{"formula": "VWSe4", "sg": "P-6m2, No. 187", "case": "-2.25% uniaxial strain along [1-100]", "xc": "DFT (LDA)", "DOS near EF (about ±0.2 eV) [states/eV per atom]": 0.394, "spin polarization around the Fermi energy [%]": -14.74, "largest on-site spin moment [Bohr magnetons]": 0.596}
{"formula": "Al3BiO6", "sg": "Pm, No. 6", "xc": "DFT-PBE", "remark": "doubtful: the gap is so narrow that the bands may be inverted", "me* [m_e]": 0.85}
{"formula": "strontium monoxide", "sg": "P6_3/mmc, No. 194", "xc": "DFT-PBEsol", "theoretical density [g/cm³]": 5.167, "mean nearest-neighbor separation [Å]": 2.556, "lattice constant a [Å]": 3.531, "lattice constant c [Å]": 6.168, "⟨d⟩ from the Sr site to its 6 NNs [Å]": 2.556, "experimental value": "SrO (cubic, Fm-3m): density 5.1 g/cm³ (298 K)"}
{"formula": "YPbPS", "sg": "P4/mmm", "case": "-4.5% biaxial strain in the (001) plane, other dimensions held", "xc": "r²SCAN+rVV10", "remark": "doubtful", "DOS near EF (about ±0.2 eV) [states/eV per atom]": 0.052}
{"formula": "MoW6Ta", "sg": "P2/m, No. 10", "xc": "DFT-PBEsol", "minimum first-shell distance around Ta [Å]": 2.742, "d_max from Ta to its first coordination shell [Å]": 2.775}
{"formula": "Te2MoO9", "sg": "P-3m1, No. 164", "xc": "DFT-PBE", "remark": "doubtful", "volume [Å3/atom]": 13.8}
{"formula": "GeSiCSn", "sg": "Pm, No. 6", "case": "-1.5% biaxial strain in the (010) plane", "xc": "DFT-PBEsol", "volume [Å3/atom]": 17.7}
{"formula": "α-disodium disulfide", "case": "+0.8% biaxial strain in the (0001) plane", "xc": "DFT-PBE", "me* [m_e]": 0.38}
{"formula": "CdSn2CuO4", "sg": "P4mm", "case": "at 3 GPa", "xc": "DFT (LDA)", "theoretical Eg [eV]": 0.00}
{"formula": "ordered Sc0.5Ga0.5N", "sg": "I4_1/amd, No. 141", "xc": "DFT-PBEsol", "theoretical density [g/cm³]": 5.693, "mean nearest-neighbor separation [Å]": 2.067, "lattice constant a [Å]": 4.453, "lattice constant c [Å]": 8.398, "shortest Ga nearest-neighbor distance [Å]": 2.034}
{"formula": "Ga4P2AsSb", "sg": "Cm", "xc": "DFT-PBEsol", "GH [GPa]": 42.31, "Young's modulus (Voigt–Reuss–Hill average) [GPa]": 105.5, "isotropic Poisson ratio (VRH)": 0.246, "calculated Vickers hardness (empirical relation) [GPa]": 6.389, "polycrystalline longitudinal sound velocity [km/s]": 5.058, "isotropic aggregate VS [km/s]": 2.934}
{"formula": "ZnBa", "sg": "Pm-3m, No. 221", "xc": "DFT-PBEsol", "lattice constant a [Å]": 3.989, "theoretical density [g/cm³]": 5.304, "mean nearest-neighbor separation [Å]": 3.454, "experimental value": "a = 4.09 Å (CsCl type)"}
{"formula": "B2 potassium bromide", "xc": "MACE-MPA-0 (machine-learned potential)", "volume [Å3/atom]": 33.2, "experimental value": "KBr (Fm-3m): volume 35.94 Å³/atom (diffraction)"}
{"formula": "Sn4S3Se3Te2", "sg": "Pm, No. 6", "case": "on the lattice of Pt4S3Se3Te2", "xc": "DFT-PBE", "DOS near EF (about ±0.4 eV) [states/eV per atom]": 0.278}
{"formula": "TlInPt", "sg": "F-43m, No. 216", "case": "on the lattice of PtInAl", "xc": "DFT-PBE", "DOS near EF (about ±0.2 eV) [states/eV per atom]": 0.355, "mean carrier speed at the Fermi energy [10⁵ m/s]": 11.79}
{"formula": "AlMo", "sg": "Cmmm", "xc": "DFT-r2SCAN", "theoretical density [g/cm³]": 6.539, "mean nearest-neighbor separation [Å]": 2.680, "lattice constant a [Å]": 3.220, "cell length b [Å]": 4.427, "lattice constant c [Å]": 13.14, "⟨d⟩ from the Al site to its 8 NNs [Å]": 2.735}
{"formula": "germanium disulphide-II", "xc": "DFT (LDA)", "ε(0)": 10.0}
{"formula": "nickelous oxide", "sg": "R-3m, No. 166", "case": "+3% uniaxial strain along [11-20], other dimensions held", "xc": "PBE+U", "net magnetization [μB/atom]": 0.00}
{"formula": "TiVFe2", "sg": "P4/mmm", "case": "+1.2% uniaxial strain along [001]", "xc": "DFT-PBEsol", "⟨ε⊥⟩ [%]": -0.390}
{"formula": "SnOsSe", "sg": "Pmn2_1, No. 31", "xc": "DFT-PBEsol", "theoretical density [g/cm³]": 11.09, "mean nearest-neighbor separation [Å]": 2.496, "lattice constant a [Å]": 3.114, "cell length b [Å]": 5.778, "lattice constant c [Å]": 6.456, "⟨d⟩ from the Se site to its 4 NNs [Å]": 2.541}
{"formula": "monoclinic indium(II) selenide", "xc": "PET-OMat-S+D3(BJ) (machine-learned potential)", "remark": "without LO-TO splitting", "highest Γ-point phonon frequency [cm⁻¹]": 209, "experimental value": "InSe (gamma (layered), R3m): highest zone-centre phonon 227 cm⁻¹ (Raman)"}
{"formula": "zinc-blende InAs", "sg": "F-43m", "case": "+1% uniaxial strain along [001]", "xc": "DFT-PBEsol", "strain energy per atom [meV/atom]": 0.384, "tension-positive uniaxial stress [GPa]": 0.461}
{"formula": "Fe4MnNb", "sg": "P-6m2, No. 187", "case": "+1% biaxial strain in the (0001) plane", "xc": "DFT-PBE", "strain component in the direction normal to (0001) [%]": -0.507}
{"formula": "ferruccite (NaBF4)", "sg": "Cmcm", "case": "+2.4% shear strain between [010] and [001]", "xc": "DFT-PBEsol", "strain energy per atom [meV/atom]": 0.296, "shear stress [GPa]": 0.326}